DFT results

CdFeO₂ [#123] by SevenNet-l3i5 (machine-learned potential) => bulk modulus 135 GPa
GeSi2O6 [C222], +3% uniaxial strain along [001], other dimensions held by BLYP => calculated band gap 4.3 eV
Sb₂S₃ [#166] by PBE+D3(BJ) => volume 24 Å³ per atom; vs observed: Sb2S3 (Pnma): volume 24.37 Å³/atom (diffraction)
NbWS₄ [#8], (100) biaxial strain, ε∥ = +2.4%, ε⊥ = 0 by GFN1-xTB (tight binding) => density of states within about 0.2 eV of the Fermi level 0.836 states/eV per atom, energy relative to the unstrained cell 11.36 meV/atom, mean in-plane stress, positive in tension 3.986 GPa